alpha-quartz silicon(IV) oxide (P3₂21, trigonal), (0001) biaxial strain, ε = +2% by LDA => calculated bandgap energy 5.63 eV; vs measured: unstrained SiO2 (hexagonal, P3121): band gap = 8.9 eV (direct)
AlSb2O4Br (P4/mmm) by r2SCAN => calculated bandgap energy 1.85 eV
ordered Mg₀.₅Zn₀.₅O (Cmmm, orthorhombic), (001) biaxial strain, ε = +1% by r2SCAN => calculated bandgap energy 2.53 eV; vs measured: Mg0.5Zn0.5O (alloy, P63mc): band gap = 4.5 eV (film)
LiBO2 (I-42d) by SOGGA => calculated bandgap energy 7.07 eV; vs measured: LiBO2 (P21/c): optical gap = 7.56 eV (vacuum-UV transmission cutoff)
strontium tin oxide (SrSnO₃) (Cmcm, orthorhombic), uniaxial [100] strain of +1.6%, laterally clamped by HSE06 => calculated bandgap energy 3.90 eV; vs measured: unstrained SrSnO3 (orthorhombic, Pnma): optical gap = 3.88 eV (powder, UV-Vis reflectance)
Cu₄TiAgPt₄ (Pmmm, orthorhombic), (100) biaxial strain, ε = -1.5% by r2SCAN => calculated bandgap energy 0.00 eV
Be₂RbF₅ (C2, monoclinic), under +2.25% shear between [001] and [010] by HSE06 => calculated bandgap energy 9.31 eV
GeBiTe₂Se (C2, monoclinic) by LDA => calculated bandgap energy 0.00 eV